Calculated properties

formula	space group	case	method	remark	result	lab value
InAl2PBi2	No. 156	cell parameters taken from InAl2PSb2	DFT-HSE06	-	calculated band gap 0.0 eV	-
V2Fe	Cmcm	-	optB88-vdW	-	density of states within about 0.2 eV of the Fermi level 1.067 states/eV per atom	-
V2MoCu	No. 129	-	DFT-PBEsol	-	phonon-limited resistivity at 300 K 22 μΩ cm	-
ZrRuCuZn	No. 47	-	DFT-PBEsol	-	Poisson's ratio (Hill average) 0.365; longitudinal speed of sound in a polycrystal 5.041 km/s; transverse speed of sound in a polycrystal 2.325 km/s; elastic Debye temperature 318.0 K	-
In3AlAs2Sb2	P3m1	at 4 GPa	DFT-r2SCAN	-	change in volume -6.497 %	-
AuLiCuPSe4	No. 82	-	DFT-HSE06	doubtful: the cell and its end members may not have kept one structure	energy of mixing from AuCu2PSe4 and AuLi2PSe4 in the I-42m structure 0.401 meV/atom	-
CoNiTe2O2	No. 99	+2.4% (001) biaxial strain, out-of-plane dimension fixed	DFT-PBEsol	-	mean distance to the nearest neighbour 2.128 Å; shortest distance from Ni to its first shell of neighbours 1.946 Å; longest distance from Ni to its first shell of neighbours 1.946 Å	-
KAsS2	No. 164	-	DFT (LDA)	-	volume 22 Å³ per atom	-
Zr3Ir6FeCo2	C2/m	-	vdW-DF-cx	not the ground state; doubtful: it includes the strain energy of another functional's geometry	energy of mixing from ZrIr2Co and ZrIr2Fe in the P4/mmm structure -1.535 meV/atom	-
BaS	No. 194	-	DFT-PBEsol	-	volume 31 Å³ per atom	BaS (Fm-3m): volume 32.58 Å³/atom (diffraction)
LiO	No. 136	-3% (001) biaxial strain, out-of-plane dimension fixed	RS-DDH	-	calculated band gap 7.7 eV	unstrained LiO (P63/mmc): optical gap 3.0 eV (powder, 295 K, UV/Vis diffuse reflectance)
InGaAl2P4	No. 38	-0.5% equibiaxial strain in (001)	PBEsol on HSE06 bands with spin–orbit coupling	-	electron mobility at 300 K (mean over directions) 247.5 cm²/(V s); electron mobility at 300 K (in the strained plane, on average) 199.4 cm²/(V s); electron mobility at 300 K (normal to the strained plane) 343.8 cm²/(V s); hole mobility at 300 K (mean over directions) 233.8 cm²/(V s); hole mobility at 300 K (in the strained plane, on average) 260.6 cm²/(V s); hole mobility at 300 K (normal to the strained plane) 180.3 cm²/(V s)	-